In the lab, TeO2 (alpha-TeO2 (paratellurite), P41212) shows a smallest direct gap of 3.79 eV (powder, diffuse reflectance spectroscopy). We ran HSE06+D3 on tellurium dioxide [C2/c, #15] and found that its calculated direct band gap is 4.722 eV and its m_h* (harmonic average over directions) is 1.032 mₑ.

When Ba3ZnAs2O [P4/mmm, #123] (at 1 GPa) is calculated with HSE, the onset energy of strong light absorption (abs. coeff. 10/μm) is 2.303 eV, the R(589 nm) is 23.00 %, the refractive index at a wavelength of 589 nm is 2.797, the extinction coefficient κ (λ = 589 nm) is 0.338, the refractive index at a wavelength of 193 nm is 1.718 and the extinction coefficient κ (λ = 193 nm) is 1.525.

When C2H6Hg [P21/c] (at 1.5 GPa) is calculated with HSE06+D3, the CBM effective mass is 0.90 mₑ.

When BaZn2O3 [Immm] (on the lattice of SrZn2O3) is calculated with DD-RSH-CAM, the calculated band-gap energy is 4.6 eV.

In the lab, C2N2S2Se (Pnma) shows a = 9.87, b = 13.03, c = 4.44 Å (diffraction, on the paper's own axes). We ran r²SCAN+D3(BJ) on C2N2S2Se [Pnma, #62] (+2.4% (001) biaxial strain) and found that its unit-cell parameter a is 9.879 Å, its lattice parameter b is 13.22 Å, its unit-cell parameter c is 4.210 Å, its ρ_calc is 2.357 g/cm^3, its avg. NN distance r_NN is 1.462 Å and its smallest first-neighbour distance of carbon is 1.163 Å.

When V2MoTe6 [C2/m, #12] (uniaxial strain ∥ [100]: +0.75%) is calculated with HSE06+D3(BJ), the DOS within ~0.2 eV of E_F is 0.231 states/eV per atom.

When Rh7Ag [Fm-3m, #225] (+2.4% (001) biaxial strain) is calculated with HSEsol, the calculated band-gap energy is 0.0 eV.

When C4H9NO4S [Pc, #7] is calculated with r²SCAN+D4, the calculated band-gap energy is 4.4 eV.

When RuPt4NiGe4 [Amm2, #38] is calculated with GGA-PBEsol, the DOS within ~0.2 eV of E_F is 0.496 states/eV per atom, the G_Hill is 57.19 GPa, the Hill Young's modulus E_H is 155.8 GPa, the VRH Poisson's ratio is 0.362, the longitudinal sound velocity v_l (polycrystalline) is 4.436 km/s and the speed of sound (shear waves, polycrystal) is 2.063 km/s.

We ran r²SCAN on Pd6Cd [R-3, #148] and found that its mean atomic volume is 16 A^3/atom.

We ran HSE on Co5CuAl6 [Cmmm, #65] (remark: doubtful) and found that its mean atomic volume is 12 A^3/atom.

In the lab, TiMnO3 (R-3) shows a volume of 10.89 Å³/atom (diffraction). We ran GGA-PBEsol on LiNbO3-type TiMnO3 and found that its mean atomic volume is 10 A^3/atom.

When ordered HgS0.2Se0.2Te0.6 [R3m, #160] is calculated with PET-OMAD-S (machine-learned potential), the mean atomic volume is 32 A^3/atom.

We ran GGA-PBEsol on Ba2Fe2OSe2F2 [I4/mmm, #139] and found that its net magnetic moment μ is 0.9 μB/atom.

When Ni3Ga [I4/mmm, #139] (uniaxial strain ∥ [110]: +0.75%) is calculated with r²SCAN (remark: doubtful: the average over energy may be far from the value at the Fermi level itself, and can even change the other way), the DOS within ~0.2 eV of E_F is 1.298 states/eV per atom.

When LaScAl2O6 [Imm2, #44] (+1.6% (001) biaxial strain) is calculated with MACE-MPA-0 (machine-learned potential), the strain energy is 5.831 meV/atom and the mean in-plane stress (negative in compression) is 5.391 GPa.

We ran DD-r²SCANH on NaH6PO6 [P212121, #19] (at 7.5 GPa) and found that its calculated direct band gap is 10.73 eV.

When Cd5ZnS2Te4 [Cm, #8] (+3% (001) biaxial strain) is calculated with HSE, the distance from zinc to the furthest atom in its first coordination sphere is 2.391 Å and the lattice strain Δd/d_0 of the (001) planes is -2.220 %.

When GaAl4N2As3 [I-4m2, #119] is calculated with SG4, the calculated direct band gap is 1.028 eV.

We ran r²SCAN on Ge3Si4C3 [Cm] (+1.5% biaxial strain in the (100) plane) and found that its unit-cell parameter a is 18.23 Å, its lattice parameter b is 3.401 Å, its unit-cell parameter c is 4.878 Å, its ρ_calc is 4.173 g/cm^3, its avg. NN distance r_NN is 2.021 Å and its smallest first-neighbour distance of carbon is 1.898 Å.

We ran MACE-MPA-0 (machine-learned potential) on ZrCo5NiGe6 [Cmm2] and found that its lowest zone-centre optic mode frequency (negative when imaginary) is -46.43 cm-1.

Measurements on Mg5Hg3 (P63/mcm) find a formation enthalpy of -217 kJ/mol (298 K, Knudsen effusion mass spectrometry). When ordered Mg0.625Hg0.375 [Cmmm, #65] is calculated with HSE (remark: doubtful: it includes the strain energy of another functional's geometry), the formation enthalpy is -0.2 eV atom⁻¹.

We ran GGA-PBEsol on Nb6Al2C [I4/mmm, #139] and found that its formation enthalpy is -0.2 eV atom⁻¹.

We ran r²SCAN on La4PSe3 [I4/mmm, #139] (+0.75% (001) biaxial strain) and found that its mean atomic volume is 29 A^3/atom.

We ran RPA@r²SCAN on CdTiN2 [P3m1] and found that its formation enthalpy is -0.6 eV atom⁻¹.

We ran r²SCAN+D3(BJ) on HfSn3S6Se2 [P3m1, #156] and found that its CBM effective mass is 0.48 mₑ.

When ordered Hf0.5Zr0.5TiPd [I4/mmm, #139] (I4/mmm site ordering, fraction of unlike pairs = 100%) is calculated with GGA-PBEsol, the formation enthalpy is -0.5 eV atom⁻¹.

When LaO2 [P42/mnm, #136] is calculated with r²SCAN (remark: doubtful: a missing or small moment may come from starting with too little spin, or none), the formation enthalpy is -2.7 eV atom⁻¹.

We ran WC on Pb2Lu2O5 [P4/mmm, #123] and found that its formation enthalpy is -2.4 eV atom⁻¹.

We ran PBEsol+DMFT on Co2AgSi4 [R-3m, #166] and found that its largest persistent d-electron local moment in the paramagnet is 0.048 μB, its instantaneous d-shell moment (maximum over sites) is 1.286 μB and its m*/m_band is 1.109.

When ordered Si0.5Ge0.5 [P3m1, #156] is calculated with r²SCAN, the calculated direct band gap is 1.003 eV.

We ran WC on Ba2RhPdSn4 [Amm2, #38] (at 1.5 GPa) and found that its calculated band-gap energy is 0.0 eV.